Simulation summary

- Be$_{2}$MgP$_{2}$ (space group P$\bar{3}$m1), (11$\bar{2}$0) slab, 10.9 Å slab: DFT-HSE06 calculated band gap 1.62 eV
- SnCuRhMg (space group F$\bar{4}$3m): DFT-PBEsol energy of formation -0.33 eV per atom
- Sc$_{2}$SbTe (space group R3m), (11$\bar{2}$0) slab, 6.0 Å slab: MS0 density of states within about 0.2 eV of the Fermi level 0.581 states/eV per atom
- AlAg$_{2}$ (space group P4/nmm), (100) slab, 4.3 Å slab: PET-OMat-S (machine-learned potential) surface energy 0.92 J/m²
- Ca$_{2}$Sr$_{5}$ (space group C2/c), (001) slab, 15.9 Å slab: PET-OMAD-S (machine-learned potential) surface energy 0.42 J/m²
- Sc$_{3}$Te$_{2}$Se$_{2}$ (space group C2/m), (110) slab, 3.7 Å slab: DFT-r2SCAN work function 4.20 eV
- BiInCuCo (space group Pmc2$_{1}$), (110) slab, 12.9 Å slab: DFT-PBEsol work function 4.22 eV
- Rh6SnSb (space group Fm-3m), neutral Sn vacancy, 32-atom cell: PBEsol+DMFT largest lasting moment of a d shell in the paramagnet 0.111 μB, largest instantaneous moment of a d shell 1.254 μB
- Zn3Cd3SeSTe4 (space group Cm, No. 8): MACE-MPA-0 (machine-learned potential) energy of formation -0.52 eV per atom
- ordered AlAs$_{0.6}$Sb$_{0.4}$ (space group R3m), P$_{\mathrm{As}}$ defect (site 1 of 3), substituted fraction x = 1/21: SOGGA (remark: doubtful: it includes the strain energy of another functional's geometry) substitution energy -0.12 eV
- ferroelectric LiTaO3 (space group R3c), Ga substituting for Ta, 25% Ga: DFT (LDA) net spin moment of the cell 2 μB, largest spin moment on one atom 0.535 μB
- W5Ir4Ni (space group P4/mmm): PET-OMat-S (machine-learned potential) energy of formation -0.20 eV per atom
- OsRb$_{2}$F$_{2}$Cl$_{4}$ (space group C2/m), V$_{\mathrm{Rb}}^{×}$ defect, 36-atom simulation cell: B3LYP calculated widest gap near the Fermi level 0.992 eV, net spin moment of the cell 9 μB, largest spin moment on one atom 1.368 μB
- Mg2CdZnO4 (space group P4/mmm), neutral Zn vacancy, 32-atom cell, from the pure elements: MACE-MPA-0 (machine-learned potential) defect formation energy 2.28 eV
- Zn$_{4}$BeS$_{5}$ (space group I$\bar{4}$m2), (100) slab, 7.4 Å slab: PET-OMAD-S (machine-learned potential) surface energy 0.52 J/m²
- AlWNb$_{2}$C$_{2}$ (space group P3m1), Mo$_{\mathrm{W}}$ defect (3-fold site), substituted fraction x = 1/8: DFT-PBEsol (remark: doubtful: the cell may not be fully relaxed) substitution energy -0.36 eV
- Ni$_{5}$Pt$_{2}$Co$_{2}$ (space group C2/m), (001) slab, 10.8 Å slab: DFT-r2SCAN net moment 0.99 μB per atom
- HfRhP (space group P31m), neutral Rh-on-P antisite (next to 3 Hf and 6 Rh), 27-atom cell, from the pure elements: PET-MAD-S 1.6 (machine-learned potential) defect formation energy 1.68 eV
- TaVGe (space group P$\bar{6}$2m): MACE-MPA-0 (machine-learned potential) bulk modulus 195 GPa
- ordered Ga$_{0.25}$Al$_{0.75}$P (space group Pmm2): vdW-DF3-opt2 calculated widest gap near the Fermi level 1.557 eV, calculated gap between filled and empty levels 1.557 eV
- Pd5AuAs (space group P4/mmm), Pt substituting for Pd (11-fold site), 1 in 20: DFT-HSE06 substitution energy 0.24 eV
- Hf4Ti2Al3C3 (space group C2/c), B substituting for C (site 2 of 2), 1 in 6: PET-OMAD-S (machine-learned potential) substitution energy 1.36 eV
- ordered Mg$_{0.25}$Zn$_{0.75}$Te (space group Amm2): DFT-PBEsol calculated widest gap near the Fermi level 1.228 eV, calculated gap between filled and empty levels 1.228 eV [expt.: Mg0.25Zn0.75Te (alloy, F-43m): band gap = 2.4 eV (UV-vis-NIR transmittance)]
- CoNiInSb (space group Pmma), neutral In vacancy, 32-atom cell: DFT-HSE06 density of states within about 0.4 eV of the Fermi level 0.349 states/eV per atom, spin polarisation near the Fermi level 1.65 %, net spin moment of the cell 11.29 μB, largest spin moment on one atom 1.750 μB
- MgCaS$_{2}$ (space group Cmcm), (001) slab, 16.4 Å slab: SG4 ionization potential 4.96 eV
- Sn$_{6}$Ni$_{4}$Y (space group I$\bar{4}$2m), (100) slab, 10.1 Å slab: DFT-HSE06 density of states within about 0.2 eV of the Fermi level 0.336 states/eV per atom
- Ir3CuAl4 (space group P4/mmm), neutral N interstitial, 32-atom cell: DFT-r2SCAN largest shift of a host atom 0.294 Å
- MgY2Te4 (space group C2/m), (010) surface, 10.6 Å film: DFT (LDA) (remark: doubtful: it includes the strain energy of another functional's geometry) surface energy 0.62 J/m²
- Rh$_{4}$MnHf$_{5}$ (space group P4/mmm), (101) slab, 9.4 Å slab: DFT-HSE06 calculated band gap 0.00 eV
- Al$_{3}$IrMg$_{2}$ (space group R$\bar{3}$m), H$_{\mathrm{i}}^{×}$ defect, relative to the pure elements, supercell of 24 atoms: rev-vdW-DF2 (remark: doubtful: it includes the strain energy of another functional's geometry) defect formation energy 0.56 eV
- Al$_{4}$Ga$_{4}$NP$_{7}$ (space group Cm), V$_{\mathrm{P}}^{×}$ defect (site 3 of 7), relative to the pure elements, supercell of 32 atoms: MACE-MPA-0 (machine-learned potential) defect formation energy 2.87 eV
- Mg2CdHgZn2Te6 (space group C2): AM05 mean electron mass 0.09 electron masses